[rVV10] GeSe (space group Pnma), neutral Se vacancy, under +2% of biaxial strain in the (100) plane, 32-atom cell, Se-rich: formation enthalpy = 2.21 eV
[r2SCAN] Au3Na (space group #225) (remark: doubtful): DOS within ~0.4 eV of E_F = 0.236 states/eV per atom
[HSE06@PBE] Cs3HBr2 (space group #187), (11-20) face, film thickness 4.9 Å: calculated minimum direct energy gap = 3.573 eV
[HSE06@PBE] Sn2Ge2SeTe3 (space group #6), 2D sheet, 1-layer-thick film (remark: doubtful: the step to a band edge, which was taken from another method's bands, may not hold here): calculated minimum direct energy gap = 0.627 eV
[r2SCAN+rVV10] Al2MgS2Se2 (space group #166), Au substituting for Mg (Au_Mg), at a (0001) biaxial strain of -2.4% (ordered structure's axes), site fraction 1/4 (remark: doubtful: it includes the strain energy of another functional's geometry): energy of substitution = 4.61 eV
[PBE] VW (space group Cmmm), (010) surface, 4.4 Å film: calculated band gap E_g = 0.00 eV
[SevenNet-l3i5 (machine-learned potential)] rutile VO2 (space group #136), (001) face, film thickness 5.7 Å: surface formation energy = 1.07 J/m²
[r2SCAN] schiavinatoite (BNbO4): hole effective mass m_h* harmonically averaged over directions = 1.919 m_e
[HSE06@PBE] SnPb3O4 (space group #6): calculated band gap E_g = 2.37 eV
[PBE] AgCl (space group #186), (10-10) face, film thickness 14.5 Å: electron affinity = 4.85 eV; vs lab value: AgCl (Fm-3m): electron affinity = 3 eV
[PBE] PdNiGeSi (space group P21/m), (010) surface, 6.9 Å film (remark: doubtful: it includes the strain energy of another functional's geometry): surface formation energy = 1.50 J/m²
[PBEsol] InGaPAs, (11-20) film, about 8 Å thick (on the ordered crystal's own axes): length of lattice vector a = 6.741 Å, b lattice parameter = 7.023 Å, average distance from each atom to its closest neighbor = 2.421 Å, separation of the outermost nuclei along the surface normal = 7.011 Å
[SevenNet-l3i5 (machine-learned potential)] SnPbSe2 (space group #166): V/N = 28.9 Å^3/atom
[RPBE] NiIr2Si6 (space group #71), (100) face, film thickness 3.9 Å: electron work function = 4.53 eV
[r2SCAN] MoK2O4 (space group #12): density = 3.120 g/cm^3, average distance from each atom to its closest neighbor = 2.033 Å, length of lattice vector a = 12.36 Å, b lattice parameter = 6.051 Å, c lattice constant = 7.518 Å, angle between the a and c axes of the conventional cell = 115.6 deg; vs lab value: density = 3.105 g/cm³ (monoclinic, X-ray powder diffraction), a = 12.348, b = 6.081, c = 7.538 Å (X-ray diffraction, on the paper's own axes)
[rigid-ion Morse (force field)] ZrTiO4 (space group #113), (100) face, film thickness 7.2 Å: surface formation energy = 2.12 J/m²
[MS2] HgMgI4 (space group #11), 2D sheet, 1-layer-thick film: hole effective mass m_h* harmonically averaged over directions = 0.764 m_e
[SevenNet-l3i5 (machine-learned potential)] NiTiSi2 (space group #31), (100) face, film thickness 5.7 Å: surface formation energy = 1.30 J/m²
[PET-OMat-S (machine-learned potential)] BiHfSrSb5 (space group #123): formation energy per atom = -0.18 eV atom⁻¹
[PBEsol] stishovite (SiO2) (space group P42/mnm): calculated widest band gap in the vicinity of the Fermi level = 5.372 eV, calculated HOMO-LUMO gap = 5.372 eV; vs lab value: optical gap = 8.75 eV (single crystal, 290 K, optical absorption threshold)
[PBEsol] Al2TeS, sheet: average in-plane Young's modulus of the sheet = 66.97 N/m
[HSEsol] chalcopyrite InCuSe2, (110) face, film thickness 4.1 Å: calculated minimum direct energy gap = 2.007 eV; vs lab value: bulk InCuSe2 (I-42d): band gap = 1.04 eV (298 K)
[PBE+U] ZnMgO2 (space group #156), (11-20) face, film thickness 9.9 Å (remark: doubtful: it includes the strain energy of another functional's geometry): surface formation energy = 1.12 J/m²
[PET-OMat-S (machine-learned potential)] V2NbHfO8 (space group #47): highest Γ-point phonon frequency of the simulation cell = 763.8 1/cm
[r2SCAN] TaInS2Se2 (space group #14), As substituting for S (As_S), 12.5% As doping (remark: doubtful: the average over energy may be far from the value at the Fermi level itself, and can even change the other way): DOS within ~0.4 eV of E_F = 0.245 states/eV per atom
[PBE] HgCd5STe5 (space group #156), P substituting for Te (P_Te) (site 5 of 5), on 1 of 15 sublattice sites: length of lattice vector a = 4.566 Å, c lattice constant = 22.59 Å, mean dopant-site bond length (CN = 4) = 2.526 Å, change in average atomic volume = -2.086 %
[PBEsol] Ge3Si2C (space group #8), Bi substituting for Ge (Bi_Ge) (next to 1 C), on 1 of 18 sublattice sites: length of lattice vector a = 12.27 Å, b lattice parameter = 3.672 Å, c lattice constant = 5.229 Å, average nearest-neighbor distance at the doped site = 2.296 Å, change in average atomic volume = 2.134 %
[PBEsol] Pb7S5Te2 (space group #2), neutral interstitial Cu atom (Cu_i), 28-atom simulation cell: calculated HOMO-LUMO gap = 0.000 eV
[PBE] CuLi2Ge (space group #216): DOS within ~0.2 eV of E_F = 0.266 states/eV per atom, average v_F = 9.172 10⁵ m/s
[r2SCAN] Pd2Rh (space group #164): DOS within ~0.4 eV of E_F = 1.639 states/eV per atom
[RPBE] PdPtGeSi (space group #11), (001) face, film thickness 12.2 Å (remark: doubtful: it includes the strain energy of another functional's geometry): surface formation energy = 0.85 J/m²
[PBEsol] CdH2 (space group Fm-3m), (111) surface, 17.5 Å film: calculated band gap E_g = 0.00 eV